Crystal & Symmetry & System & Functional & Remark & Result & experimental value \\
\hline
tetragonal CoZr2 & #139 & - & HSE06 & - & atomic volume 19.1 Å³/atom & CoZr2 (I4/mcm): volume 18.62 Å³/atom (diffraction) \\
TiWCu & P4/nmm & - & r²SCAN & - & ρλ along the c-axis 18.97 10⁻¹⁶ Ω m² & - \\
orthorhombic RbLi2PSe2S2 & #42 & - & r²SCAN+D4 & - & harmonic mean of the directional hole effective masses 1.505 mₑ; highest Gamma-point phonon wavenumber of the calculated cell 544.0 cm-1; Li2RbPS4–Li2RbPSe4 mixing energy (I-42m endmembers as reference) 4.027 meV atom⁻¹ & - \\
orthorhombic ordered Mg0.75Cd0.25O & #25 & - & MACE-MPA-0 (machine-learned potential) & - & bulk modulus K 108 GPa & - \\
tetragonal ZnRh2Co & #123 & - & r²SCAN & - & formation energy -0.23 eV per atom & - \\
orthorhombic SnGa2CuSr & #44 & on the lattice of SrAuGa2Sn & BLYP & - & mean density of states in a window of roughly ±0.2 eV centred on E_F 0.391 states/eV per atom & - \\
tetragonal Zn2HfGe & #123 & - & PBEsol & - & formation energy -0.34 eV per atom & - \\
trigonal Cr2HfSiC4 & #156 & - & AM05 & - & formation energy 0.24 eV per atom & - \\
tetragonal Hf3Si2 & #127 & +1% biaxial strain in the (001) plane, other dimensions held & vdW-DF-cx & - & mean density of states in a window of roughly ±0.2 eV centred on E_F 0.721 states/eV per atom; strain energy per atom 3.906 meV atom⁻¹; avg. in-plane stress (+ = tension) 3.514 GPa & - \\
orthorhombic Ti2Ba3O7 & #42 & -1.5% uniaxial strain along [010] & PBEsol & without LO-TO splitting & highest optical phonon frequency at Γ 639 cm-1 & - \\
tetragonal PtIrW2 & #123 & - & r²SCAN & - & atomic volume 15.1 Å³/atom & - \\
rhombohedral ordered Hg0.5Zn0.5S & #160 & - & PBEsol & - & lowest q = 0 optical phonon frequency ν_opt (minus sign if imaginary) 21.32 cm-1 & - \\
KMg3ZnPAs2 & Pmm2 & - & LDA & - & atomic volume 22.2 Å³/atom & - \\
LaLu3S8 & P1 & - & DSH & - & computed E_g^dir 3.394 eV & - \\
trigonal HgMnMg2Te4 & #156 & on the lattice of Mg2CdHgTe4 & HSE06 & - & net magnetization 0.62 μ_B/atom & - \\
orthorhombic VNbO5 & #40 & +3.6% biaxial strain in the (001) plane, other dimensions held & r²SCAN & without LO-TO splitting & highest optical phonon frequency at Γ 1015 cm-1 & - \\
monoclinic W10ScY & #12 & - & r²SCAN & - & atomic volume 16.8 Å³/atom & - \\
tetragonal NiMgO2 & #141 & -1% biaxial strain in the (001) plane & PBEsol+DMFT & not the ground state & largest long-lived d-shell local moment in the paramagnetic state 1.880 Bohr magnetons; largest unscreened (instantaneous) d-shell local moment 1.909 Bohr magnetons & - \\
tetragonal CoTa3 & #123 & - & PET-OMat-S (machine-learned potential) & - & lowest q = 0 optical phonon frequency ν_opt (minus sign if imaginary) 94.06 cm-1 & - \\
orthorhombic ordered Ba0.25Ca0.75Te & #65 & - & PBEsol & - & total (electronic + ionic) dielectric constant 13.5 & - \\
cubic FeLaCa2O6 & #225 & - & EV93 & not the ground state & electron band mass 1.11 mₑ & - \\
ZrTiAs & I4/mmm & - & MACE-MPA-0 (machine-learned potential) & - & atomic volume 17.6 Å³/atom & - \\
monoclinic wolframite scandium orthoniobate & - & - & r²SCAN & - & formation energy -3.41 eV per atom & - \\
orthorhombic AlCo3Mn2 & #65 & +0.75% biaxial strain in the (100) plane & r²SCAN+rVV10 & - & net magnetization 1.35 μ_B/atom & - \\
tetragonal Sn2CuBeAs4 & #121 & - & MACE-MPA-0 (machine-learned potential) & without LO-TO splitting & highest optical phonon frequency at Γ 467 cm-1 & - \\
CaPt2BP & I4mm & - & r²SCAN & - & ρλ along the c-axis 14.11 10⁻¹⁶ Ω m² & - \\
wurtzite carborundum & - & -0.75% biaxial strain in the (11-20) plane & PET-OMAD-S (machine-learned potential) & - & lattice thermal conductivity at room temperature, averaged over x, y and z 540.7 W/(m·K); basal-plane (⊥ c) lattice thermal conductivity at room temperature 574.8 W/(m·K); phonon thermal conductivity along the c-axis at room temperature 472.6 W/(m·K); mean phonon thermal conductivity κ_ph at room temperature, excluding phonon-isotope scattering 613.2 W/(m·K) & unstrained SiC (6H, P63mc): thermal conductivity 4.9 W/(cm K) (298 K), thermal conductivity 4.9 W/(cm K) (in the basal plane, 298 K), thermal conductivity 273 W/(m K) (single crystal, along c, 300 K, semi-insulating) \\
trigonal Ga4In2P3Sb3 & #156 & - & PET-OMat-S (machine-learned potential) & - & lowest q = 0 optical phonon frequency ν_opt (minus sign if imaginary) 27.23 cm-1; lattice thermal conductivity at room temperature, averaged over x, y and z 4.770 W/(m·K); basal-plane (⊥ c) lattice thermal conductivity at room temperature 5.549 W/(m·K); phonon thermal conductivity along the c-axis at room temperature 3.214 W/(m·K); mean phonon thermal conductivity κ_ph at room temperature, excluding phonon-isotope scattering 4.811 W/(m·K) & - \\
hexagonal vanadium(II) selenide & #194 & -2.4% biaxial strain in the (0001) plane & PBEsol & not the ground state & atomic volume 16.2 Å³/atom & unstrained VSe (P63/mmc): volume 16.59 Å³/atom (diffraction) \\
tetragonal MnSrGe & #129 & - & SevenNet-0 (machine-learned potential) & - & formation energy -0.33 eV per atom & - \\
SnPbSi & P-3m1 & - & MACE-MPA-0 (machine-learned potential) & - & lowest q = 0 optical phonon frequency ν_opt (minus sign if imaginary) 23.07 cm-1 & - \\
tetragonal titanium orthosilicate & #119 & - & MS-PBEl & doubtful & harmonic mean of the directional hole effective masses 3.866 mₑ & - \\